Calculated properties

Ga2In3BN6 in Cm was studied in PET-OMat-S (machine-learned potential), where its lowest Γ-point phonon frequency excluding acoustic modes (imaginary reported as negative) equals -426.9 cm-1.
Within revPBE, CuSn4 in I4/mmm is found to have an electronic density of states near the Fermi level (within about 0.2 eV) of 0.456 states/eV per atom.
β-SnSe in Cmcm (-3% uniaxial strain along [100]) was studied in rev-vdW-DF2, where its longest Se bond length in the first coordination shell equals 3.008 Å and its average lateral strain equals 0.948 %.
Within PBE, alpha-berlinite (AlPO4) is found to have an atomic volume of 13.8 Å3/atom. Experiment gives it a volume of 12.88 Å³/atom (298 K, diffraction).
Within PET-OMat-S (machine-learned potential), silver subfluoride (Ag2F) in P-3m1 is found to have an atomic volume of 15.5 Å3/atom. As measured, Ag2F (P-3m1) has a volume of 14.56 Å³/atom (diffraction).
Within PET-OMat-S (machine-learned potential), L11 NiCu (biaxially strained by +2% in the (0001) plane) is found to have a strain-induced change in total energy of 9.450 meV atom⁻¹ and a mean in-plane stress (negative in compression) of 6.451 GPa.
MnCoNi6 in P4/mmm (-1.6% biaxial strain in the (001) plane) was studied in SevenNet-0 (machine-learned potential), where its strain-induced change in total energy equals 3.593 meV atom⁻¹ and its mean in-plane stress (negative in compression) equals -3.248 GPa.
ordered W0.5Mo0.5Se2 in P-3m1 was studied in LDA, where its computed band gap equals 0.82 eV. Experimentally, W0.5Mo0.5Se2 (monolayer, P63/mmc) has an optical gap of 1.57 eV (monolayer, 300 K, photoluminescence).
A sheet of Sb4Se3Te3 was studied in HSE06@PBE, where its computed band gap equals 1.04 eV.
Within PBE, Pb8S2Se3Te3 in Pmm2 is found to have an a of 4.456 Å, a cell length b of 8.912 Å, a c-axis lattice parameter of 12.89 Å, a D_calc of 7.595 g/cm³ and a mean nearest-neighbour distance of 2.979 Å.
Within PET-OMat-S (machine-learned potential), HfZrGe2O8 in P422 is found to have a polycrystalline shear modulus in the Voigt-Reuss-Hill approximation of 76.42 GPa, a Hill Young's modulus EH of 205.5 GPa, an elastic stiffness coefficient c11 of 321.7 GPa, an elastic stiffness coefficient c12 of 181.9 GPa, an elastic stiffness coefficient c13 of 134.3 GPa and an elastic stiffness coefficient c33 of 440.5 GPa.
GaAlB2N4 in P3m1 was studied in revPBE+D3(BJ), where its formation energy from the elements equals -0.22 eV per atom.
Within HSE06, a sheet of WS2 (+1.5% equibiaxial in-plane strain) is found to have an E_vac − E_VBM of 6.01 eV.
Within PBEsol+D3(BJ), Li2CdGeO4 in C2/m is found to have a formation energy from the elements of -1.77 eV per atom.
Within LDA, Na2La2Sn3O10 in I4/mmm (remark: doubtful) is found to have an orientationally averaged effective hole mass (harmonic average) of 2.248 m₀.
1T-Li2MnO2 was studied in PBEsol, where its atomic volume equals 9.1 Å3/atom. As measured, it has a volume of 9.38 Å³/atom (diffraction).
Within HSE06@PBE, a sheet of MoSeTe (+2.4% in-plane uniaxial strain perpendicular to the shortest lattice vector, other dimensions fixed) is found to have a computed band gap of 1.48 eV.
W3MoGeSi7 in Pmm2 was studied in PET-MAD-S 1.6 (machine-learned potential), where its formation energy from the elements equals -0.29 eV per atom.
GaB3N2As2 in P3m1 was studied in SevenNet-0 (machine-learned potential) (remark: doubtful: it includes the strain energy of another functional's geometry), where its formation energy from the elements equals 0.36 eV per atom.
Within PBEsol, Sr2WO4 in I4/mmm is found to have an atomic volume of 13.8 Å3/atom.
A sheet of GeTe was studied in WC, where its conduction band minimum below the vacuum level equals 3.49 eV.
Within PBEsol, CsMnCl3 in R-3m (+1.5% uniaxial deformation along [1-100]) (remark: not the ground state) is found to have an a of 7.277 Å, a c-axis lattice parameter of 26.88 Å, a D_calc of 3.602 g/cm³, a mean nearest-neighbour distance of 2.716 Å, a shortest Mn–X distance (X in the first shell) of 2.491 Å and a longest Mn bond length in the first coordination shell of 2.532 Å. When unstrained CsMnCl3 (CsMnCl3 I (rhombohedral, 9-layer), R-3m) is measured, the density is 3.48 g/cm³ (immersion). When unstrained CsMnCl3 (CsMnCl3-I, rhombohedral, R-3m) is measured, a = 7.29, c = 27.317 Å (single crystal, X-ray diffraction).
Sn3Se2Te in P-3m1 (biaxially strained by +0.75% in the (0001) plane) was studied in PBE, where its strain-induced change in total energy equals 0.699 meV atom⁻¹ and its mean in-plane stress (negative in compression) equals 0.516 GPa.
Within mBJ, rhombohedral BiFeO3 in R3c (biaxially strained by +2.4% in the (0001) plane) is found to have a computed lowest direct bandgap of 2.297 eV.